Computed values

| crystal | space group | system | method | result | experiment |
|---|---|---|---|---|---|
| MnPt2 | Pnma | - | DFT-r2SCAN | density 16.49 g/cm³; cohesive energy 5.45 eV/atom; states at Fermi level 0.437 per eV per atom | - |
| Al3 B1 C3 | P63 | - | DFT-r2SCAN | density 2.89 g/cm³; energy above competing phases 72 meV/atom; cohesive energy 5.84 eV/atom | Al3 B1 C3 (phase not stated): density 2.58 g/cm³ (ceramic) |
| I2 Ni1 Se6 | P-1 | gap: HSE06, wavelength: 589, thickness: 500 | r2SCAN+rVV10 | computed Kane energy of the transition across the least direct gap 0.16 eV | - |
| O1 Zr2 | Pnnm | - | DFT-r2SCAN | volume 15.9 Å³/atom | - |
| Cd1 Hg1 Te2 | Pbam | - | r2SCAN+rVV10 | density 6.95 g/cm³; energy above competing phases 32 meV/atom; cohesive energy 2.08 eV/atom | - |
| Ge2 Se1 Te1 | Pmc21 | - | DFT-HSE06 | computed band gap 1.12 eV | - |
| Nb5Se2 | I4/mmm | - | DFT-r2SCAN | magnetic moment 0.00 μB/atom | - |
| Ba2Bi2O2Se3 | C2/m | - | r2SCAN+rVV10 | magnetic moment 0.00 μB/atom | - |
| Ba1 Co4 Ge4 | I4/m | NSP calculation | DFT-r2SCAN | computed band gap 0.00 eV | - |
| wolframite-type gallium tantalate | - | - | an optimally tuned hybrid (PBE-based) | tuned share of exact exchange at short range 24.6 %; spread of the Wannier function that it's tuned on 1.02 Å² | - |
| rhodium oxyhydroxide (RhO(OH)) | P212121 | - | DFT-r2SCAN | density 6.89 g/cm³; cohesive energy 4.38 eV/atom | - |
| hafnia (HfO2) | I41/acd | - | r2SCANh | computed least direct gap 5.35 eV; density 10.82 g/cm³ | HfO2 (monoclinic, P21/c): smallest direct gap 5.61 eV (powder, 300 K, diffuse reflectance); HfO2 (phase not stated): density 10 g/cm³ |